Calculated properties

Q: What does HSE06 hybrid DFT give for Sc2YN3(110) in I4/mmm, tetragonal (4.6 Å film)?
A: The ionisation energy is 3.4 eV.

Task: estimate the DFT (PBE) result for AuNiMn2Sb2 in R3m, rhombohedral.
Answer: net spin moment 1.5 μB per atom

Q: What does DFT (PBEsol) give for a neutral hafnium-on-aluminum antisite (site 2 of 4) in ZrHfAl4C5 in R3m, rhombohedral (33-atom cell)?
A: The density of states within about 0.4 eV of the Fermi energy is 0.116 states/eV per atom.

Task: estimate the PET-MAD-S 1.6 (machine-learned potential) result for BAlN2 in P3m1, trigonal.
Answer: V/N 8 A^3/atom

Q: What does WC give for ordered Hf0.75Ti0.25N in Pm-3m, cubic (remark: doubtful: it includes the strain energy of another functional's geometry)?
A: The formation energy referenced to the Fm-3m phases of TiN and HfN is 22.01 meV per atom.

Q: What does PET-OMAD-S (machine-learned potential) give for epsilon-SnAg3(100) (12.2 Å film)?
A: The γ_surf is 0.8 J/m^2.

Q: What does DFT (PBE) give for α-W(111) (7.3 Å film)?
A: The workfunction is 4.3 eV.
As measured, it has a work function of 4.47 eV (bcc, single crystal, (111) face, field emission retarding potential).

Task: estimate the DFT (PBE) result for ScTaPbGe3 in C2.
Answer: V/N 19 A^3/atom

Q: What does HSE06 hybrid DFT give for cubic Ag2O(111) (10.9 Å film)?
A: The electron affinity (EA) is 4.3 eV.

Task: estimate the DFT (PBE) result for PdPtSi2(100) in Pmn21, orthorhombic (3.6 Å film).
Answer: average nearest-neighbor distance 2.433 Å, separation of the film's two opposite outermost atomic planes 2.578 Å and minimum nearest-neighbour distance 2.433 Å

Task: estimate the r2SCAN meta-GGA result for γ-CuTi(001) (17.5 Å film).
Answer: calculated band-gap energy 0.0 eV

Task: estimate the r2SCAN meta-GGA result for AgIn in Pm.
Answer: density of states within about 0.4 eV of the Fermi energy 0.297 states/eV per atom

Q: What does DFT (PBE) give for Ge6SiC(11-20) in P3m1, trigonal (9.6 Å film)?
A: The average nearest-neighbor distance is 2.264 Å, the separation of the film's two opposite outermost atomic planes is 8.942 Å and the minimum nearest-neighbour distance is 1.890 Å.

Task: estimate the RPBE+D3 result for wurtzite GaP(11-20) (11.5 Å film).
Answer: ionisation energy 5.4 eV
When GaP (F-43m) is measured, the ionisation energy is 6.01 eV.

Q: What does DFT (PBEsol) give for a zirconium-for-hafnium substitution (next to 5 C and 1 N) in Hf6C5N in C2/m, monoclinic (16.7% Zr)?
A: The length of lattice vector a is 16.91 Å, the cell length b is 3.256 Å, the unit-cell parameter c is 5.638 Å, the doped-site bond distance d_avg, averaged over the 6 nearest neighbours is 2.313 Å and the relative variation of the volume per atom is 0.635 %.

Task: estimate the DFT (PBEsol) result for a neutral Ta vacancy in TaRu3 in Pm-3m (32-atom cell).
Answer: avg. 1NN radial relaxation around the defect (+ outward, − inward) -0.102 Å and maximum atomic displacement in the host lattice 0.102 Å

Task: estimate the DFT (PBE) result for a neutral yttrium vacancy in Al2YLaO6 in R32, rhombohedral (40-atom cell, from the pure elements).
Answer: formation energy 11.6 eV

Task: estimate the r2SCAN meta-GGA result for CsCl-type RuSi(110) (8.2 Å film).
Answer: calculated band-gap energy 0.0 eV
In the lab, bulk RuSi (P213) shows a band gap of 0.31 eV (activated resistivity).

Task: estimate the MACE-MPA-0 (machine-learned potential) result for GaInAl2Te2Se2 in C2, monoclinic.
Answer: formation energy from the elements -0.4 eV/atom

Q: What does HSE06@PBE give for the (10-10) surface of wurtzite AlN in P63mc (8.1 Å film)?
A: The calculated band-gap energy is 3.7 eV.
In experiments on bulk AlN (hexagonal, P63mc), the band gap is 6.0 eV.

Q: What does r2SCAN meta-GGA give for Si7C in P-43m (remark: doubtful: it includes the strain energy of another functional's geometry)?
A: The formation energy from the elements is 0.2 eV/atom.

Q: What does rVV10 give for ordered W0.5Mo0.5 in Cmmm, orthorhombic?
A: The calculated band-gap energy is 0.0 eV.

Q: What does revTPSS give for a neutral aluminum-on-titanium antisite in AlTi in P-6m2, hexagonal (36-atom cell, Al-rich) (remark: doubtful: it includes the strain energy of another functional's geometry)?
A: The formation energy is -1.1 eV.

Task: estimate the GFN1-xTB (tight binding) result for Ge3Si8P in Cm, monoclinic (far pair) (remark: doubtful: the cells may differ in a second way, such as a distortion that only some of them made, so their differences needn't come from the stated change).
Answer: pair interaction energy (negative = attractive) 0.350 eV

Task: estimate the DFT-LDA result for Al6PN2As3 in P31m.
Answer: highest Gamma-point phonon wavenumber of the calculated cell 633.1 cm^-1 and formation energy referenced to the P3m1 phases of Al2PAs and Al2NAs -32.83 meV per atom

Task: estimate the SevenNet-0 (machine-learned potential) result for HfTiSi2 in P21/m.
Answer: formation energy from the elements -0.8 eV/atom

Q: What does DFT (PBEsol) give for AuCo2NiSn4 in P2/m?
A: The density of states within about 0.4 eV of the Fermi energy is 0.553 states/eV per atom and the formation energy referenced to the P2/m phases of AuNi3Sn4 and AuCo3Sn4 is -2.572 meV per atom.

Q: What does DFT (PBE) give for CoNiGeSi in P21?
A: The density of states within about 0.2 eV of the Fermi energy is 0.474 states/eV per atom.

Task: estimate the PET-OMat-S (machine-learned potential) result for Si2CGe(010) in Cm, monoclinic (3.5 Å film).
Answer: γ_surf 0.6 J/m^2

Q: What does r2SCAN meta-GGA give for BaS in P63/mmc, hexagonal?
A: The calculated minimum direct band gap is 2.809 eV.
In experiments on BaS (NaCl structure, Fm-3m), the smallest direct gap is 3.94 eV (2 K, at X).

Task: estimate the rigid-ion Morse (force field) result for alpha-quartz GeO2.
Answer: V/N 17 A^3/atom
In experiments on it, the volume is 13.53 Å³/atom (diffraction).

Task: estimate the DFT (PBE) result for the (110) surface of CrIrCoPb in F-43m (4.5 Å film) (remark: doubtful: the run may have ended in a false, metastable or unconverged electronic or spin state).
Answer: net spin moment 0.2 μB per atom